Computed values

formula	symmetry	case	measured	functional	volume [A^3/atom]
NaGaH8	C2221	-	-	r2SCAN	14.1
Y₂ZrBe₄S	R3̄m, No. 166	-	-	r2SCAN	16.6
CrUO₆	Cccm, No. 66	spin-restricted	-	r2SCAN+U	19.6
AgCu2NbSe4	I-42m	-	-	vdW-DF-cx	21.8
ZrRh4Al8	I4/mmm	-	-	PBE	15.4
RbMnSb	P4/nmm, No. 129	-	volume = 31.60 Å³/atom (diffraction)	PBE	31.8
NbRuAs	F4̄3m, No. 216	-	-	PBEsol	17.1
Sr₄Mn₂Fe₂O₉	I4mm, No. 107	-	-	r2SCAN	13.2
NaLaReH₇	P4̄2₁m, No. 113	-	-	PBEsol	11.2
Ca₂Ir₂Ge	C2/c, No. 15	-	-	r2SCAN	20.8
Cs₂KScF₆	Fm3̄m, No. 225	-	-	r2SCAN	19.3
V₂OF₅	P1, No. 1	-	-	r2SCAN+rVV10	11.9
Cu₃Mg₂SbO₆	C2/m, No. 12	-	-	r2SCAN	11.8
V3Be	Pm-3n	-	-	r2SCAN	12.2
ScPS	P4/nmm	-	-	r2SCAN	16.6
Rb2LiNbS4	Fddd	-	Rb2LiNbS4 (P-1): volume = 27.91 Å³/atom (diffraction)	r2SCAN+rVV10	28.8
ordered RbTa₀.₅Nb₀.₅Se₃	Cm, No. 8	-	-	r2SCAN+rVV10	28.4
ZrPtBe	P6̄2m, No. 189	-	-	r2SCAN	14.9
KAgHgSe₂	Cmc2₁, No. 36	-	-	r2SCAN+rVV10	27.5
La₂ZnIrO₆	P2₁/c, No. 14	-	-	r2SCAN	12.6
CsYS₄	P4/nbm, No. 125	-	-	r2SCAN+rVV10	25.2
Sm₃MnPO₃Te	P4/nmm, No. 129	-	-	r2SCAN	18.9
La₂Pt₃Si₅	Ibam, No. 72	-	-	r2SCAN	18.1
Mn2PtBe3	P63/mmc	-	-	PBE	11.1
KNbWO₆	Pmn2₁, No. 31	-	-	r2SCAN	13.7
LiCr₃O₈	C2/m, No. 12	-	-	r2SCAN+U	11.7
HgHf(BO₃)₂	R3̄, No. 148	-	-	r2SCAN	11.2
MnCr2WO8	Immm	-	-	r2SCAN+U	10.1
LaLuO₃	Cmcm, No. 63	-	-	HSE06	14.3
Mg₂MnH₇	P4₂nm, No. 102	-	-	r2SCAN	7.3
Np₂Pt₂In	P4/mbm, No. 127	-	-	PBE	22.5
RuReO₄	P2/c, No. 13	-	-	r2SCAN	10.3